First-principles data

We ran PET-MAD-S 1.6 (machine-learned potential) on B1 ScS and found that its volume is 18 Å³ per atom. Measurements on ScS (Fm-3m) find a volume of 17.23 Å³/atom (diffraction).
We ran DFT (PBEsol) on pyrite FeSe2 and found that its volume is 15 Å³ per atom. In experiments on FeSe2 (Pnnm), the volume is 16.51 Å³/atom (148 K, diffraction).
When CsCl-type RhMg in Pm-3m is calculated with DFT (PBEsol), the volume is 15 Å³ per atom. In the lab, it shows a volume of 14.88 Å³/atom (diffraction).
We ran r2SCAN meta-GGA on ordered Hf0.25Zr0.75N in P4/mmm and found that its volume is 12 Å³ per atom.
When A15 Cr3Si is calculated with DFT (PBEsol), the volume is 11 Å³ per atom. In the lab, it shows a volume of 11.81 Å³/atom (diffraction).
When Be in P63/mmc (P = 10 GPa) is calculated with r2SCAN meta-GGA, the volume is 7 Å³ per atom. In the lab, Be (P63/mmc) at ambient pressure shows a volume of 8.11 Å³/atom (diffraction).
When gamma-AlTi (+1% [110] uniaxial strain) is calculated with r2SCAN meta-GGA, the volume is 16 Å³ per atom.
We ran DFT (PBEsol) on rock-salt NaF in Fm-3m (at 6 GPa) and found that its volume is 11 Å³ per atom. Measurements on NaF (Fm-3m) at ambient pressure find a volume of 12.49 Å³/atom (341 K, diffraction).
We ran PET-OMat-S (machine-learned potential) on rock-salt HfC in Fm-3m (-1% biaxial strain in the (110) plane) and found that its volume is 12 Å³ per atom.
We ran DFT (PBEsol) on rock-salt BP and found that its volume is 10 Å³ per atom. In experiments on BP (F-43m), the volume is 11.77 Å³/atom (diffraction).
When KF in Fm-3m is calculated with r²SCAN+rVV10, the volume is 18 Å³ per atom. In experiments on it, the volume is 19.11 Å³/atom (diffraction).
We ran Stillinger-Weber (force field) on ordered CdTe0.5S0.5 in P-4m2 and found that its volume is 29 Å³ per atom.
When B2AsBi in P-4m2 is calculated with DFT (PBEsol), the volume is 17 Å³ per atom.
When Al2LaGe2 in P-3m1 is calculated with r2SCAN meta-GGA, the volume is 22 Å³ per atom. Experimentally, Al2LaGe2 (P-3m1) has a volume of 22.43 Å³/atom (diffraction).
When cubic InN is calculated with r2SCAN meta-GGA, the volume is 16 Å³ per atom. As measured, InN (P63mc) has a volume of 15.39 Å³/atom (diffraction).
We ran DFT (PBEsol) on half-Heusler NiYSb (P = 3 GPa) and found that its volume is 20 Å³ per atom. Measurements on NiYSb (F-43m) at ambient pressure find a volume of 20.96 Å³/atom (diffraction).
We ran DFT-LDA on inverse perovskite AlSc3C and found that its volume is 17 Å³ per atom.
We ran MACE-MPA-0 (machine-learned potential) on AlAg in I41/amd and found that its volume is 17 Å³ per atom. When AlAg (R-3m) is measured, the volume is 17.18 Å³/atom (diffraction).
When BiH3 in Pm-3m is calculated with DFT (PBEsol), the volume is 18 Å³ per atom.
When defect chalcopyrite Ga2CdS4 is calculated with DFT (PBEsol), the volume is 22 Å³ per atom. As measured, it has a volume of 22.37 Å³/atom (diffraction).
We ran DFT (PBEsol) on AlIn2N3 in P-3m1 (+2.4% [0001] uniaxial strain) and found that its volume is 11 Å³ per atom.
We ran PET-OMAD-S (machine-learned potential) on In2PAs in P3m1 and found that its volume is 27 Å³ per atom.
We ran DFT (PBEsol) on ordered Ge0.25Si0.75 in P-4m2 (+1.2% equibiaxial strain in (110)) and found that its volume is 21 Å³ per atom.
When alpha-GeTe in R3m (P = 2 GPa) is calculated with MACE-MPA-0 (machine-learned potential), the volume is 27 Å³ per atom. In experiments on GeTe (Fm-3m) at ambient pressure, the volume is 26.81 Å³/atom (diffraction).
We ran r2SCAN meta-GGA on Nb4Si2CN in P-3m1 and found that its volume is 14 Å³ per atom.
We ran r2SCAN meta-GGA on TiN (P = 4.5 GPa) and found that its volume is 9 Å³ per atom. In the lab, TiN (Fm-3m) at ambient pressure shows a volume of 9.51 Å³/atom (diffraction).
When ZrC2 in P6/mmm is calculated with WC, the volume is 10 Å³ per atom.
We ran PET-OMAD-S (machine-learned potential) on rock-salt TaC in Fm-3m (at 8 GPa) and found that its volume is 11 Å³ per atom. Experiment gives TaC (Fm-3m) at ambient pressure a volume of 11.04 Å³/atom (diffraction).
We ran DFT-LDA on A15 PtV3 and found that its volume is 13 Å³ per atom. Experimentally, it has a volume of 13.89 Å³/atom (diffraction).
When B20 CoSi in P213 is calculated with DFT (PBEsol), the volume is 11 Å³ per atom.
When MoVC2 in P-3m1 is calculated with LDA+SOC, the volume is 10 Å³ per atom.
When W3Ag in Pm-3m is calculated with DFT (PBEsol), the volume is 16 Å³ per atom.